Simulation summary

HSE06 hybrid DFT run on (10-10)-oriented LaIr2PdAl4 surface (R-3m, #166), d_slab = 6.1 Å finished: computed E_gap = 0.00 eV
HSE06 hybrid DFT run on (101)-oriented AuGaSe2 surface (P42/m, #84), d_slab = 17.6 Å finished: computed E_gap = 3.01 eV
HSE06 hybrid DFT run on BaZn2InSn, slab cut parallel to the (100) plane, thickness: approx. 9 Å, indexing: ordered cell finished: computed E_gap = 0.00 eV
r2SCAN+rVV10 run on TlNi3O6 (C2/m), (010) surface, 16.9 Å film finished: computed E_gap = 0.21 eV
HSE06 hybrid DFT run on Ag4Hg2SiGeS8 (Pm, #6) finished: computed E_gap = 1.60 eV
r2SCAN+SOC run on (100)-oriented HfTi2Si2 surface (P4/mbm, #127), d_slab = 6.9 Å finished: computed E_gap = 0.00 eV
r2SCAN+D3(BJ)-ATM+SOC run on HgZn2SSe2 (Imm2) finished: computed E_gap = 0.80 eV
SCAN run on AgGaP2Se6 (P-31c), sheet, 2 layers finished: computed E_gap = 1.12 eV [experimental value: bulk AgGaP2Se6 (β, trigonal): band gap 1.91 eV]
HSE06 hybrid DFT run on InAlP2 (I-42d), (110) surface, 8.0 Å film finished: computed E_gap = 2.20 eV [experimental value: In0.5Al0.5P (zincblende random alloy, F-43m): smallest direct gap 2.6 eV (film, low-temperature optical absorption)]
PBEsol+D3(BJ) run on Rb3Bi, slab cut parallel to the (110) plane, thickness ~10 Å, K replacing the outermost Rb atoms finished: computed E_gap = 0.00 eV
rSCAN run on rubidium hexabromotellurate(IV) (I4/m, #87), (101)-oriented surface, d_slab = 18.6 Å finished: computed E_gap = 2.46 eV [experimental value: bulk Rb2TeBr6 (Fm-3m): optical gap 2.0 eV (300 K, diffuse reflectance)]
HISS run on Ti2RuB2 (P4/mbm), (100) surface, 11.6 Å film finished: computed E_gap = 0.00 eV
r2SCAN meta-GGA run on η-Mn3N2 (I4/mmm) (remark: not the ground state) finished: computed E_gap = 0.00 eV
r2SCAN meta-GGA run on (010)-oriented SrAgVTe3 surface (P21/m, #11), d_slab = 8.4 Å (remark: doubtful: the gap is so narrow that the bands may be crossed or inverted) finished: computed E_gap = 0.09 eV
HISS+SOC run on Ag2SnSeTe2 (Cmc21, #36) finished: computed E_gap = 0.73 eV
r2SCAN+SOC run on (100)-oriented SrPdCuGe2 surface (I-4m2, #119), d_slab = 8.6 Å finished: computed E_gap = 0.00 eV